## Pt2CuZn [P4/mmm]
DFT-r2SCAN results
bulk modulus: 206 GPa

## Sr2LaVO6 [Cmc21]
DFT-r2SCAN results
bulk modulus: 75 GPa

## TaI2Br3 [C2/m]
r2SCAN+rVV10 results
bulk modulus: 12 GPa

## La2CuInSe3S2 [Cmc21]
r2SCAN+rVV10 results
bulk modulus: 79 GPa

## Ce2OsIr3 [P63/mmc]
DFT-PBE results
bulk modulus: 198 GPa

## Zr2Au [I4/mmm]
DFT-PBE results
bulk modulus: 121 GPa

## RhPdAs [P-62m]
DFT-r2SCAN results
bulk modulus: 190 GPa

## PbMgO3 [R3c]
DFT-r2SCAN results
bulk modulus: 135 GPa

## Li2Mg5Ni3O10 [P-1]
DFT-r2SCAN results
bulk modulus: 162 GPa

## NaTiTaO5 [P21/m]
DFT-r2SCAN results
bulk modulus: 65 GPa

## rocksalt praseodymium phosphide
DFT-PBE results
bulk modulus: 76 GPa
observed: bulk modulus = 74 GPa (powder, high-pressure synchrotron X-ray diffraction)

## Al2CrTe4 [I4/m]
DFT-r2SCAN results
bulk modulus: 20 GPa